β-quartz silica / DFT (PBEsol) / volume per atom 14 A^3/atom; vs experiment: volume 13.23 Å³/atom (diffraction)
Cd (I4/mmm) / PET-OMAD-S (machine-learned potential) / volume per atom 21 A^3/atom; vs experiment: Cd (P63/mmc): volume 21.59 Å³/atom (diffraction)
Ta3Co3Ge2Si (P-62m) / SevenNet-l3i5 (machine-learned potential) / volume per atom 14 A^3/atom
R8 germanium / DFT (PBEsol) / volume per atom 21 A^3/atom; vs experiment: Ge (Fd-3m): volume 22.64 Å³/atom (298 K, diffraction)
In5P4Sb (R3m) / DFT (PBEsol) / volume per atom 27 A^3/atom
Ge₃Si (Pmn2₁) / PET-MAD-S 1.6 (machine-learned potential) / volume per atom 22 A^3/atom
zinc-blende SiGe (F-43m) / PET-MAD-S 1.6 (machine-learned potential) / volume per atom 21 A^3/atom
CuMnAl₂ (P4/mmm) / DFT (PBEsol) / volume per atom 13 A^3/atom
diamond cubic Si (Fd-3m) / GFN1-xTB (tight binding) / volume per atom 22 A^3/atom; vs experiment: volume 20.02 Å³/atom (298 K, diffraction)
MgSi (P1̄) / DFT (PBEsol) / volume per atom 19 A^3/atom
Sn2Si4C5Ge (Cm) / PET-OMAD-S (machine-learned potential) / volume per atom 13 A^3/atom
rhodium / PET-MAD-S 1.6 (machine-learned potential) / volume per atom 14 A^3/atom; vs experiment: volume 13.75 Å³/atom (diffraction)
VLi₃S₄ (P4̄3m) / PET-OMAD-S (machine-learned potential) / volume per atom 26 A^3/atom
tetragonal lead titanate (P4mm) / DFT-LDA / volume per atom 12 A^3/atom; vs experiment: volume 12.63 Å³/atom (diffraction)
CuO (P42/mmc) / MACE-MPA-0 (machine-learned potential) / volume per atom 11 A^3/atom; vs experiment: CuO (C2/c): volume 10.11 Å³/atom (diffraction)
NbTaC₂ (C2/m) / DFT (PBEsol) / volume per atom 11 A^3/atom
double perovskite TaScBa₂O₆ (Fm3̄m) / DFT (r2SCAN) / volume per atom 14 A^3/atom
Mo₂ZrWSe₈ (Pmm2) / GFN1-xTB (tight binding) (remark: doubtful: it relaxed to a cell whose proportions differ from the given one's by over 8%) / volume per atom 21 A^3/atom
antiperovskite rubidium auride oxide / MACE-MPA-0 (machine-learned potential) / volume per atom 34 A^3/atom; vs experiment: volume 33.29 Å³/atom (diffraction)
thorite (thorium silicate) / DFT-LDA / volume per atom 13 A^3/atom; vs experiment: volume 13.45 Å³/atom (diffraction)
Al₃Ru₂Co (P3̄m1) / PET-OMat-S (machine-learned potential) / volume per atom 13 A^3/atom
V3Bi2 (R-3m) / DFT (r2SCAN) / volume per atom 19 A^3/atom
GaIn₄P₅ (Imm2) / DFT (PBEsol) / volume per atom 24 A^3/atom
Sn₂S₃Te (Ima2) / DFT (PBE) / volume per atom 27 A^3/atom